Calculated properties

famatinite Cu3SbS4 [I-42m], +1.5% biaxial strain in the (100) plane by DFT-PBEsol => DOS within ~0.2 eV of E_F 0.257 states/eV per atom, E_strained − E_unstrained 1.991 meV per atom, mean biaxial stress (tension positive) 1.176 GPa
CoTi5Sb9 [P4/n] by DFT-PBE => mean atomic volume 21.1 Å³ per atom
Ge2Sc2STe4 [R3m] by vdW-DF-C09 => mean atomic volume 27.1 Å³ per atom
Co2PtMn3Sb3 [P3m1] by DFT (LDA) => magnetic moment per atom 1.12 μB/atom
ordered MgS0.875Se0.125 [P3m1], +0.5% uniaxial strain along [1-100] by SevenNet-l3i5 (machine-learned potential) => E_strained − E_unstrained 0.100 meV per atom, stress along the uniaxial loading direction (positive for tension) 0.273 GPa
indium(III) nitride by DFT-r2SCAN => C44 50.64 GPa, Poisson's ratio (Hill) 0.322, empirical-model Hv 8.520 GPa, polycrystalline P-wave velocity 5.602 km/s, transverse elastic wave velocity in the polycrystal 2.868 km/s, Debye temperature from elastic constants 382.9 K [measured: nanoindentation hardness 8.8 GPa (295 K, nanoindentation on the basal faces), Debye temperature 660 K (298 K); InN (P63mc): C44 55 GPa (film, grazing-incidence inelastic x-ray scattering)]
VZrSi2 [Pmn21], +5.4% shear strain between [001] and [010] by DFT (LDA) => avg. NN distance r_NN 2.472 Å, shortest Zr–X distance (X in the first shell) 2.617 Å, first-shell Zr bond distance (max.) 2.950 Å
NiFe3P4O16 [Pm] by PBE+U => magnetic moment per atom 0.17 μB/atom
SnCuGd [P63mc], -1% uniaxial strain along [1-100] by MACE-MPA-0 (machine-learned potential) => mean atomic volume 22.3 Å³ per atom
GaAgSr2O4 [P4/mmm] by DFT-r2SCAN => computed bandgap energy 1.83 eV
L12 Pd3Fe [Pm-3m] by DFT-r2SCAN => DOS within ~0.2 eV of E_F 0.612 states/eV per atom, mean Fermi speed 3.897 10⁵ m/s, electron spin polarization in an energy window around E_F -48.36 %, largest local magnetic moment (spin contribution) 3.504 μ_B [measured: ordered moment 2.72 μB (Cu3Au type, for Fe, ordered state)]
Ge3Si13 [Cm], +1% uniaxial strain along [100] by SevenNet-0 (machine-learned potential) => mean atomic volume 21.0 Å³ per atom
Mo3W4N7 [P-6m2], -1.2% biaxial strain in the (11-20) plane by DFT-r2SCAN => out-of-plane strain normal to (11-20) 0.825 %
MoNbSe4 [Cm], +1.5% uniaxial strain along [100] by r2SCAN+D3(BJ) => mean atomic volume 21.2 Å³ per atom
ordered Hf0.25Zr0.75C [P4/mmm] by PW91 => computed bandgap energy 0.00 eV
InGa2AlAs4 [R3m], -2% uniaxial strain along [0001] by DFT-PBE => computed direct band gap 0.175 eV